[r²SCAN+U] BaNiO2 (Cmcm): E_form = -2.01 eV atom⁻¹
[r²SCAN+rVV10] Ni4Bi13I6 (Immm): crystal density = 8.48 g/cm³, decomposition energy ΔEd (compound minus competing phases) = 1 meV atom⁻¹, E_coh = 2.86 eV atom⁻¹, total DOS at the Fermi energy = 0.27 per eV per atom
[DD-r²SCANH with spin-orbit coupling] SiAs (P63/mmc): offset of the lowest direct gap above the band gap computed with DD-r²SCANH = 1.36 eV
[GW (G₀W₀@r²SCAN)] LuSBr (Pmmn), start: r²SCAN: calculated electronic band gap = 4.62 eV
[DFT-PBEsol] ScPt5Al2 (I4/mmm): temperature coefficient of the phonon-limited resistivity at 300 K = 0.35 % per K
[r²SCAN+rVV10] Ba4 Cl1 F1 N2 (No. 166): V/N = 24.8 Å³ per atom
[hybrid DFT (HSE06)] F3 Fr1 Mg1 (No. 221): calculated Eg (direct) = 7.93 eV
[a calculation of effective masses (r²SCAN on HSE06's structure, without spin-orbit coupling)] HgIn2S4 (Fd-3m): smallest principal effective mass of holes = 1.15 m0, mh* along the heaviest direction = 1.15 m0, separation ΔE between the top valence band and the next lower band at the hole band edge = 0.39 eV, smallest vertical gap to the next band up among states near the conduction band edge = 0.71 eV, minimum energy spacing between the highest and second-highest valence bands near the band edge = 0.00 eV, larger of mean me* and mean mh* at the r²SCAN level = 1.15 m0
[r²SCAN+D4] Ag1 Hg1 N1 O3 (No. 8): E_form = -0.24 eV atom⁻¹
[G₀W₀@r²SCAN] K1 La1 Se4 Si1 (No. 4), start: r²SCAN: smallest vertical quasi-particle gap at the G₀W₀ level with an r²SCAN reference = 3.76 eV, G₀W₀/r²SCAN gap difference Eg(direct) − Eg(fundamental) = 0.10 eV
[DFT (r2SCAN)] B8 Co2 Li1 Lu1 (No. 38): shear modulus μ = 175.4 GPa
[DFT (r2SCAN)] Cl5 N1 Na2 O1 Ru1 (No. 31): E_form = -1.22 eV atom⁻¹
[an optimally tuned hybrid (PBE-based, with a spin-orbit correction)] double perovskite Cs2CuSbCl6: calculated difference between the minimum direct gap and the fundamental gap with the optimally tuned hybrid functional = 1.00 eV
[r²SCAN, on the structure from r²SCAN+rVV10, of the electrons alone] Na1 Pt2 Se3 (No. 166): n (r²SCAN) = 3.270, optical birefringence from the r2SCAN functional = 1.058
[DFT (r2SCAN)] Ag2Te (Pnma): crystal density = 7.78 g/cm³, decomposition energy ΔEd (compound minus competing phases) = 32 meV atom⁻¹, E_coh = 2.74 eV atom⁻¹ [measured: Ag2Te (P21/c): cohesive energy = 2.82 eV per atom (heats of formation); Ag2Te (orthorhombic): density = 8.4 g/cm³ (298 K)]
[DFT (r2SCAN)] Cu3AsS4 (Pmn21): E_form = -0.28 eV atom⁻¹ [measured: formation enthalpy = -172.2 kJ/mol, or -0.2231 eV/atom (powder, 298 K, EMF)]